DFT results

## Sc3MgIn4 [I4/mmm, #139]
DFT (PBEsol) results
remark: the magnetic order is undecided
net spin moment: 0.1 μB per atom

## Ti4CN [P21/c, #14]
r2SCAN meta-GGA results
bulk modulus: 205 GPa

## jacobsite (manganese ferrite)
r2SCAN+U, with HSE06's ε∞ results
static relative permittivity: 16
experimental value: static permittivity = 9.3 (polycrystal, 298 K)

## Cd3In2S6 [R3, #146]
PBEsol, with HSE06's band energies results
percentage of hole resistivity due to acoustic phonon scattering (rounded to the nearest 5%): 10 %
hole transport relaxation time τh: 9 fs
μh along c (tetragonal, trigonal or hexagonal): 27 cm² V⁻¹ s⁻¹
hole mobility along the highest-mobility axis (full matrix elements): 27 cm² V⁻¹ s⁻¹
thermopower magnitude at a hole density of 10¹⁸ cm⁻³ from the same model: 540 μV K⁻¹
m*_DOS,h (HSE06 bands): 2.07 mₑ

## chromium sulfide chloride (CrSCl) [Pmmn, #59]
r2SCAN+rVV10 results
average volume per atom: 20 Å³/atom

## zinc silicate (Zn2SiO4) [I-42d, #122]
r2SCANh results
clamped-ion dielectric permittivity ε(∞): 3.09
frequency of the softest optical mode at the Brillouin-zone center: 106 1/cm
maximum zone-center phonon frequency with LO-TO splitting: 1005 1/cm

## β-NaFeO2-type lithium thioindate
HSE06, on the structure from r2SCAN, of the electrons alone, at long wavelengths results
birefringence Δn calculated with HSE06: 0.041
refractive index n (HSE06): 2.113
experimental value: refractive index = 2.2991 (at 532 nm, greatest principal value, 293 K)

## Hg3BeSe4 [I-42m]
G0W0 from r2SCAN results
onset energy of fast electron-initiated impact ionization (G0W0): 6.49 eV
theoretical Eg (G0W0, as used in the ionization rates): 0.75 eV
hole energy at the onset of rapid impact ionization from G₀W₀: 3.8 eV
G0W0 quasiparticle lifetime of electrons 15 eV above the conduction band minimum: 0.67 fs

## La3TbO6 [R-3]
HSE06 hybrid DFT results
remark: 4f levels left out
theoretical min. direct gap: 5.31 eV

## Li3TbTe3 [R-3, #148], (10-11) slab
r2SCAN meta-GGA results
surface energy per unit area: 0.4 J m-2

## ZnSnN2 [P3m1]
HSE06 hybrid DFT results
theoretical energy band gap: 1.7 eV

## Ni14AlSn [P4/mmm]
r2SCAN meta-GGA results
bulk modulus: 202 GPa